Calculated properties

| Crystal | Symmetry | System | Method | Average volume per atom [Å3/atom] | experiment |
|---|---|---|---|---|---|
| Co2NiAg intermetallic | P3m1 | -1% uniaxial strain along [0001] | EAM (force field) | 12.7 | - |
| AuCuO | Cmme | at 1.5 GPa | DFT (LDA) | 14.2 | - |
| CSi3 | Fmm2 | - | PET-MAD-S 1.6 (machine-learned potential) | 15.2 | - |
| FeNi3CuAl3 intermetallic | P4mm | - | DFT (LDA) | 11.1 | - |
| ordered Ga0.5Al0.5P | P3m1 | at 8 GPa | GFN1-xTB (tight binding) | 20.0 | - |
| Nb3WO8 | C2/m | - | PET-OMat-S (machine-learned potential) | 12.4 | - |
| LaNi3In2 intermetallic | P-62m | - | DFT-PBE | 18.4 | - |
| Sr2SbF | P4/mmm | - | DFT-PBEsol | 28.5 | - |
| ordered AlAs0.75Sb0.25 | R3m | at 8 GPa | DFT (LDA) | 21.6 | - |
| ordered Cd0.5Zn0.5In2O4 | F-43m | +1% biaxial strain in the (110) plane | MACE-MPA-0 (machine-learned potential) | 14.0 | - |
| Al4NPAs2 | R3m | at 3 GPa | DFT-PBEsol | 18.3 | - |
| zinc telluride ZnTe | F-43m | +3% uniaxial strain along [110] | DFT-PBE | 29.9 | unstrained ZnTe (F-43m): volume = 28.08 Å³/atom (diffraction) |
| TiTa intermetallic | Cmmm | +1% biaxial strain in the (010) plane | DFT-PBEsol | 17.2 | - |
| L10 FePt | - | - | WC | 13.6 | volume = 13.70 Å³/atom (diffraction) |
| gallium aluminum arsenide Ga5AlAs6 | Cm | -0.8% uniaxial strain along [001] | DFT-PBEsol | 22.9 | - |
| barium calcium ruthenium oxide BaCaRuO4 | I4mm | -3% biaxial strain in the (001) plane | DFT-PBEsol | 13.0 | - |
| titanium tantalum aluminum carbide TiTaAlC | P-3m1 | - | DFT-PBEsol | 13.9 | - |
| vanadium silver oxide V4AgO10 | Cm | - | PBE+U | 13.3 | - |
| ordered CsGeBr1.5I1.5 | Pmmm | at 0.5 GPa | DFT (LDA) | 34.2 | - |
| lanthanum platinum boride LaPt2B | P6_222 | - | PET-OMAD-S (machine-learned potential) | 17.3 | volume = 17.38 Å³/atom (diffraction) |
| tetragonal WSi2 | I4/mmm | - | DFT-PBEsol | 13.4 | volume = 13.48 Å³/atom (diffraction) |
| CsLaTi2Te6 | P-6m2 | - | SevenNet-l3i5 (machine-learned potential) | 30.7 | - |
| lithium gold oxide LiAuO2 | C2/c | - | DFT-PBEsol | 12.9 | - |
| In2GaAlO6 | R3 | at 10 GPa | DFT-PBE | 10.4 | - |